DFT results

| Formula | Space group | Case | Method | Remark | Result | experiment |
|---|---|---|---|---|---|---|
| Sr6TeS4Se | C2/m | - | DFT-HSE06 | - | average volume per atom 29.7 Å^3/atom | - |
| CClN | I4mm | at 4.5 GPa | HSE06+D3 | - | calculated min. direct gap 5.923 eV; harmonic mean of the directional hole effective masses 1.102 m0 | - |
| Sn2Ge2Si3 | R3m | -0.8% biaxial strain in the (0001) plane | SevenNet-l3i5 (machine-learned potential) | - | E_strain 1.195 meV atom⁻¹; ⟨σ_∥⟩ (tension positive) -0.951 GPa | - |
| Sr4PBiS | I4mm | at 3 GPa | PET-OMAD-S+D3(BJ) (machine-learned potential) | - | average volume per atom 30.3 Å^3/atom | - |
| C8H4As2 | P2_1/c | at 2 GPa | HSE06+D3 | - | longest H bond length in the first coordination shell 1.082 Å; volumetric strain -17.12 % | - |
| HfSnS2Te2 | P-3m1 | - | rev-vdW-DF2 | - | electronic density of states near the Fermi level (within about 0.2 eV) 0.213 states/eV per atom | - |
| PoSe2 | C2/m | - | r2SCAN+D3(BJ) | - | Voigt–Reuss–Hill shear modulus 16.61 GPa; Young's modulus (Voigt–Reuss–Hill average) 41.66 GPa; ν (Hill average) 0.254 | - |
| VIrCoNi | Pmmm | - | DFT (LDA) | - | average volume per atom 11.4 Å^3/atom | - |
| Si5GeC4 | Imm2 | +2% uniaxial strain along [100] | DFT-r2SCAN | - | unit cell dimension a 3.222 Å; cell parameter along the b axis 16.41 Å; unit cell dimension c 4.569 Å; density 3.589 g/cm³; nearest-neighbor distance averaged over all atoms 1.946 Å; d_min(C–first shell) 1.891 Å | - |
| Zr6AlSi | P-6m2 | - | PET-OMAD-S (machine-learned potential) | - | Voigt–Reuss–Hill shear modulus 25.43 GPa; Young's modulus (Voigt–Reuss–Hill average) 70.68 GPa; C11 133.4 GPa; C12 116.4 GPa; C13 69.72 GPa; C33 183.1 GPa | - |
| CaGa2Po4 | I422 | - | PET-MAD-S 1.6 (machine-learned potential) | - | average volume per atom 33.8 Å^3/atom | - |
| CaF2 | Fm-3m | - | SCAN+rVV10 | - | average volume per atom 13.3 Å^3/atom | volume 13.50 Å³/atom (100 K, diffraction) |
| Co4Al3Ge | Pmmm | -3% uniaxial strain along [001], other dimensions held | PBEsol+DMFT | - | largest long-lived d-shell local moment in the paramagnetic state 0.252 μB; largest instantaneous d-shell magnetic moment 1.325 μB; mass enhancement m*/m 1.490 | - |
| Sn2TiSe5Te | P3m1 | - | OFR2 | doubtful: it includes the strain energy of another functional's geometry | heat of formation -0.58 eV per atom | - |
| Mg6GeO8 | Fm-3m | - | DFT-PBEsol | without LO-TO splitting | ω_max(Γ) 602 1/cm | - |
| Ba3WO6 | Fm-3m | at 15 GPa | DFT-r2SCAN | - | electron effective mass 0.65 m0 | - |
| Li9NTe3 | Pm-3m | - | HLE16 | - | harmonic mean of the directional hole effective masses 0.763 m0; median energy of optical transitions 6.072 eV | - |
| Cr2MoCo5 | Cmmm | - | DFT-PBEsol | - | elastic Debye temperature θ_D 571.3 K | - |
| TiZn2Al5 | C2/m | +2% biaxial strain in the (010) plane | MACE-MPA-0 (machine-learned potential) | doubtful | average volume per atom 15.7 Å^3/atom | - |
| PtMn7 | P-6m2 | - | DFT-PBEsol | - | C33 589.1 GPa; C44 159.8 GPa; ν (Hill average) 0.273; isotropic aggregate V_P 6.943 km s⁻¹; isotropic aggregate V_S 3.882 km s⁻¹; elastic Debye temperature θ_D 580.0 K | - |
| HfZr2GeS8 | C222 | - | DFT-HSE06 | - | calculated band gap 1.22 eV | - |
| ordered Y2In0.5Ga0.5N | P-6m2 | - | DFT-r2SCAN | - | heat of formation -1.20 eV per atom | - |
| C6H10O3 | P3_2 | at 8 GPa | PET-OMat-S+D3(BJ) (machine-learned potential) | without LO-TO splitting | ω_max(Γ) 3240 1/cm | - |
| Li5RuO4 | C2/m | - | DFT-r2SCAN | - | average volume per atom 10.0 Å^3/atom | - |
| ZnS | P6_3mc | +2.25% uniaxial strain along [1-100], other dimensions held | DFT-PBEsol | - | calculated min. direct gap 1.958 eV | unstrained ZnS (sphalerite, F-43m): band gap 3.6 eV |
| YbPdAs | P-62m | at 2 GPa | DFT-PBEsol | doubtful: the pseudopotential, basis or grid may have caused an error | average volume per atom 17.9 Å^3/atom | - |
| Cr2Te3 | R-3 | on the lattice of Ti2Te3 | MS-B86bl | - | electronic density of states near the Fermi level (within about 0.2 eV) 0.217 states/eV per atom; spin polarisation of the electronic states near the Fermi level 76.24 %; maximum atom-resolved spin moment 3.297 μB | unstrained Cr2Te3 (trigonal, Cr-deficient NiAs-type, P-31c): ordered moment 2.6 μB (for Cr, neutron diffraction) |
| SrPtTeO6 | P312 | - | DFT-r2SCAN | - | harmonic mean of the directional hole effective masses 3.374 m0; Voigt–Reuss–Hill shear modulus 47.77 GPa; Young's modulus (Voigt–Reuss–Hill average) 124.9 GPa; C11 227.5 GPa; C12 119.5 GPa | - |
| InTe2 | P6_3/mmc | - | MS-B86bl | doubtful: it includes the strain energy of another functional's geometry | heat of formation -0.04 eV per atom | - |
| WRu4 | I4/m | on the lattice of WAl4 | DFT-PBEsol | - | electronic density of states near the Fermi level (within about 0.2 eV) 1.218 states/eV per atom; C11 166.9 GPa; C12 -56.26 GPa; C13 267.9 GPa; C33 326.9 GPa; C44 167.5 GPa | - |
| Ca3NbAu4 | P4/mmm | - | DFT-HSE06 | - | calculated band gap 0.00 eV | - |
| Zn3BeN2O | P4/mmm | - | DFT-PBEsol | - | average volume per atom 10.0 Å^3/atom | - |